First-principles data

With HSE06, we obtain for the (1 1 0) face of monoclinic BaIn3Bi2 (space group C2/m, no. 12) (thickness t = 5.3 Å) a work function of 3.7 eV.

Calculations on Tc at the Mn position in orthorhombic RbMnO4 (space group Pnma, no. 62) (site fraction 1/4) with HSE06 yield a calculated largest gap near EF of 3.684 eV and a calculated HOMO-LUMO gap of 3.684 eV.

With r²SCAN, we obtain for Rb substituting for Ba (12-fold site) in Ba3SrTa2O9 (space group P-3m1) (11.1% Rb) a unit-cell parameter a of 6.000 angstrom, a c lattice constant of 7.438 angstrom, an average distance from the impurity site to the 12 nearest atoms of 3.069 angstrom and a change in cell volume per atom of -0.494 %.

With LDA, we obtain for Si at the Ge position in orthorhombic Ca2GeS4 (space group Ama2, no. 40) (site fraction 1/4) a calculated largest gap near EF of 2.439 eV and a calculated HOMO-LUMO gap of 2.439 eV.

With HSE06, we obtain for I substituting for S (site 2 of 2) in Sc2S3 (space group Fddd) (1 in 24) a calculated largest gap near EF of 1.950 eV and a calculated HOMO-LUMO gap of 0.000 eV. In experiments on undoped Sc2S3 (Fddd), the band gap is 2.8 eV.

With PBEsol+DMFT, we obtain for a neutral missing Ni atom (12-fold site) in tetragonal SrNi6P2 (space group P4/mmm, no. 123) (calculated in a cell of 36 atoms) a long-time d-shell moment in the paramagnet (maximum over sites) of 0.446 μ_B and a highest instantaneous on-site magnetic moment of the d electrons of 1.047 μ_B.

With GGA-PBEsol, we obtain for Si at the P position in a sheet of MgPSe3 (25% Si doping) (remark: doubtful) a work function of 6.2 eV.

Calculations on Co substituting for Cu in La2CuO4 (space group Cmce) (1 in 4) with GGA-PBEsol yield a DOS within ~0.4 eV of EF of 0.219 states/eV per atom, a spin polarization near the Fermi level of -31.80 %, a net magnetic moment of the simulation cell (spin only) of 1.717 μ_B and a largest atomic spin magnetic moment of 1.691 μ_B.

With HLE17, we obtain for triclinic Pb6SSeTe4 (space group P1, no. 1) a calculated largest gap near EF of 1.118 eV and a calculated HOMO-LUMO gap of 1.118 eV.

Calculations on trigonal In3SeF7 (space group P3m1, no. 156) with rVV10 (remark: doubtful) yield a hole effective mass (harmonic mean over directions) of 2.946 m_e.

Calculations on vanadium at the Ag position in alpha-AgGaO2 (site fraction 1/7) with r²SCAN yield a substitution energy E_sub of -0.1 eV.

Calculations on P at the O position in orthorhombic Li2O (space group Pnma, no. 62) (12.5% P doping) with r²SCAN yield an average distance from the impurity site to the 7 nearest atoms of 2.458 angstrom and a change in cell volume per atom of 23.88 %.

With HSE06, we obtain for the (10-10) face of hexagonal Ti3Ni3Ge2Si (space group P-62m, no. 189) (thickness t = 5.3 Å) a work function of 3.6 eV.

Calculations on Ag substituting for Pd (next to 7 In, 6 Pd and 1 Zn) in Pd6ZnIn5 (space group C2/m) (1 in 12) with r²SCAN+rVV10 yield a DOS within ~0.4 eV of EF of 0.302 states/eV per atom.

With OFR2, we obtain for Cd at the Mg position in orthorhombic CaMgSn (space group Pnma, no. 62) (12.5% Cd doping) a DOS within ~0.4 eV of EF of 0.150 states/eV per atom.

With r²SCAN, we obtain for a neutral Au-on-La antisite (next to 7 Pt) in La4Pt3Au (space group Pmm2) (32-atom cell) an average nearest-neighbor outward relaxation at the defect site of 0.076 angstrom and a largest atomic shift in the host crystal of 0.350 angstrom.

With PET-OMat-S (machine-learned potential), we obtain for trigonal Ta5Mo (space group P-3m1, no. 164) a lowest ω_opt(Γ) (< 0 if imaginary) of 95.83 cm^-1.

With HSE06, we obtain for monoclinic Cu2GeS3 an enthalpy of formation of -0.4 eV/atom. As measured, it has a formation enthalpy of -226 kJ/mol (298 K, EMF).

Calculations on alpha-cristobalite GeO2 (space group P41212, no. 92) with GGA-PBEsol yield a volume of 15 Å^3/atom. Measurements on GeO2 (P42/mnm) find a volume of 9.21 Å³/atom (diffraction).

With LDA, we obtain for the (1 0 0) face of tetragonal Ba2AgSbO6 (space group I4/m, no. 87) (thickness t = 11.2 Å) a VBM depth below vacuum of 5.8 eV.

Calculations on a (10-10)-oriented film of Ti2Ge (roughly 12 Å in thickness, outermost Ti sites occupied by Zr) with GGA-PBEsol yield a work function of 3.6 eV.

With PET-MAD-S 1.6 (machine-learned potential), we obtain for the (1 0 0) face of monoclinic AgAl (space group C2/m, no. 12) (thickness t = 8.2 Å) a specific surface energy of 1.1 J/m2.

With AM05, we obtain for orthorhombic W2Ru2Cu3Ni (space group Fmmm, no. 69) a calculated bandgap of 0.0 eV.

Calculations on a 2D slab of tetragonal Ti2SiAsTe2 (space group P-4m2, no. 115) (number of layers: 1) with LDA yield an energy of cleavage of 0.3 J/m2.

Calculations on a neutral missing As atom (site 1 of 2) in orthorhombic ordered NbAs0.375P0.625 (space group Cmm2, no. 35) (calculated in a cell of 32 atoms) with r²SCAN yield an average nearest-neighbor outward relaxation at the defect site of -0.022 angstrom and a largest atomic shift in the host crystal of 0.067 angstrom.

With r²SCAN, we obtain for LaFAt2 (space group R3m) a calculated largest gap near EF of 2.436 eV and a calculated HOMO-LUMO gap of 2.436 eV.

Calculations on the (11-20) face of rhombohedral In4AlN2As3 (space group R3m, no. 160) (thickness t = 7.8 Å) with PET-OMat-S (machine-learned potential) yield a specific surface energy of 0.3 J/m2.

Calculations on a neutral missing Sb atom in monoclinic TiSbTe (space group C2/m, no. 12) (30-site supercell, all Δμ = 0 relative to the elemental phases) with LDA (remark: doubtful: it includes the strain energy of another functional's geometry) yield an energy of formation of 1.3 eV.

With HSE06, we obtain for a (100) film of CaMgPt2Al (about 10 Å thick) a work function of 3.7 eV.

With GGA-PBEsol, we obtain for a neutral missing Ga atom (next to 2 Ga) in triclinic Ca3Ga3Si (space group P-1, no. 2) (calculated in a cell of 28 atoms) a DOS within ~0.4 eV of EF of 0.549 states/eV per atom.

Calculations on a neutral Au antisite on the La site in cubic CaLaAuSn (space group F-43m, no. 216) (32-site supercell, all Δμ = 0 relative to the elemental phases) with HSE06 (remark: doubtful: it includes the strain energy of another functional's geometry) yield an energy of formation of 2.2 eV.

Calculations on the (0 1 0) face of orthorhombic Y6RhZn5 (space group Cmmm, no. 65) (thickness t = 14.8 Å) with HSE06 yield a work function of 3.6 eV.